Calculated properties

SevenNet-l3i5 (machine-learned potential) gives MnFeAs (space group P-62m) a formation enthalpy of -0.26 eV atom⁻¹.
LDA predicts that rhombohedral ordered In0.5Al0.5ScO3 (space group R3) has a single-crystal elastic constant C44 of 93.88 GPa, a maximum zone-centre vibrational frequency of the computational cell of 674.5 1/cm, a ν_VRH of 0.299, a longitudinal wave velocity of the polycrystalline aggregate of 7.991 km s⁻¹, a shear sound speed (polycrystalline) of 4.281 km s⁻¹ and an elastic-constant Debye temperature T_D of 647.0 K.
HSEsol gives the (11-20) surface plane of trigonal Cd1 Pb1 Se1 Te1 (space group P3m1) (6.9 Å film) a theoretical minimum direct band gap of 2.402 eV.
PET-MAD-S 1.6+D3(BJ) (machine-learned potential) gives monoclinic Al3 As2 In3 P4 (space group Cm) a cell volume per atom of 23.5 Å^3/atom.
PBE predicts that the (11-20) surface plane of WC-type NbN (8.9 Å film) has an electron work function of 4.09 eV. As measured, NbN (phase not stated) has a work function of 3.92 eV.
PBE gives the (100) surface of VNbO4 (space group P-421m) (9.4 Å film) a magnetic moment of 0.33 μB per atom.
PBE+D3(BJ) gives CsK2TeH (space group P4/mmm) a cell volume per atom of 34.0 Å^3/atom.
PBE gives the (001) surface of rock-salt NbC (space group Fm-3m) (4.5 Å film) an electron work function of 3.31 eV. Experimentally, NbC (Fm-3m) has a work function of 4.1 eV.
AM05 predicts that neutral Co_{Ir} in rhombohedral Co3 Ir1 Si4 (space group R3) (32-atom cell, from the pure elements) (remark: doubtful: it includes the strain energy of another functional's geometry) has a defect formation energy of -0.16 eV.
rSCAN gives the (11-20) surface plane of trigonal Al3 As1 P1 Sb1 (space group P3m1) (8.2 Å film) a conduction band minimum below the vacuum level of 4.25 eV.
r2SCAN predicts that hexagonal Mo3 N4 Nb1 (space group P-6m2) has an average DOS within approximately ±0.4 eV of the Fermi level of 0.336 states/eV per atom.
PBE gives the (11-20) surface plane of rhombohedral Cu5 Zn2 (space group R-3m) (5.3 Å film) a mean distance to the closest neighbouring atom of 2.493 angstrom, a film thickness (nucleus to nucleus) of 4.106 angstrom and a shortest interatomic distance of 2.470 angstrom.